DFT results

A neutral B interstitial in TaNbN2 (P-6m2) (36-atom cell) was studied in PBE (remark: doubtful), where its average DOS within approximately ±0.4 eV of the Fermi level equals 0.198 states/eV per atom.
Within PBEsol, a (10-10)-oriented surface of Cd3SSe2 (P-3m1, no. 164) (thickness t = 3.4 Å) is found to have a VBM depth below vacuum of 4.66 eV.
Within AM05, a (1 0 0)-oriented surface of ordered W0.5Mo0.5Si2 (C2/m, no. 12) (thickness t = 7.8 Å) (remark: doubtful: it includes the strain energy of another functional's geometry) is found to have a surface energy γ of 2.82 J m-2.
Within r2SCAN, a (1 0 0)-oriented surface of ordered SnS0.5Se0.5 (Pmn21, no. 31) (thickness t = 6.2 Å) is found to have a VBM depth below vacuum of 5.03 eV.
Titanium replacing niobium (Ti(Nb)) in AlB2-type niobium diboride (site fraction 1/8) was studied in r2SCAN, where its average DOS within approximately ±0.4 eV of the Fermi level equals 0.308 states/eV per atom.
A (10-10)-oriented surface of Mg3SSe2 (P-3m1, no. 164) (thickness t = 13.1 Å) was studied in HSE06@PBE, where its theoretical E_g^dir equals 1.782 eV.
A (1 1 0)-oriented surface of B2 PdAl (Pm-3m, no. 221) (thickness t = 8.6 Å) was studied in PBEsol, where its surface energy γ equals 1.39 J m-2.
Within LDA, ordered ZnS0.5Se0.5 (P3m1, no. 156) is found to have a theoretical largest energy gap near the Fermi level of 1.310 eV and a theoretical ε(lowest unoccupied) − ε(highest occupied) of 1.310 eV.
Sc3TiN4 (Pm-3m, no. 221) was studied in SevenNet-0 (machine-learned potential), where its G_VRH equals 100.4 GPa, its E_VRH equals 259.2 GPa, its maximum zone-centre vibrational frequency of the computational cell equals 439.2 cm^-1, its mixing energy relative to TiN and ScN in the Fm-3m structure equals 13.50 meV per atom, its Poisson's ratio (Hill) equals 0.291 and its v_L (polycrystal) equals 8.699 km s⁻¹.
Within PBEsol, hafnium replacing bismuth (Hf(Bi)) in tetragonal scheelite BVO (site fraction 1/4) is found to have an energy of substitution of -4.87 eV.
Within HSE06@PBE, the (010) surface of MgZnO2 (C2/m) (7.6 Å film) is found to have a theoretical bandgap energy of 2.45 eV. Experimentally, Mg0.5Zn0.5O (alloy) has a band gap of 4.5 eV (film, metastable solid solution).
silver(II,III) oxide (Ag3O4) (P21/c, no. 14) was studied in PBEsol, where its a equals 3.611 Å, its unit cell dimension b equals 9.169 Å and its lattice constant c equals 5.620 Å. In the lab, it shows a = 3.579, b = 9.208, c = 5.677 Å (X-ray diffraction, on the paper's own axes).
A two-dimensional crystal of HfVSe4 (P2/m, no. 10) (2 monolayers) was studied in PBE+D3(BJ), where its electron work function equals 5.37 eV.
A (11-20)-oriented surface of ordered Ga0.5Al1.5O3 (R-3, no. 148) (thickness t = 9.8 Å) was studied in HSE06, where its theoretical E_g^dir equals 5.217 eV. Experiment gives Ga0.5Al1.5O3 (alloy, R-3c) a band gap of 7.88 eV (film, XPS energy-loss onset).
Indium replacing aluminum (In(Al)) in AlGaO3 (P-1, no. 2) (site fraction 1/6) was studied in PBEsol (remark: doubtful), where its energy of substitution equals 4.43 eV.
In2GaTe2Se (P3m1, no. 156) was studied in SevenNet-l3i5 (machine-learned potential), where its bulk modulus B_0 equals 43 GPa.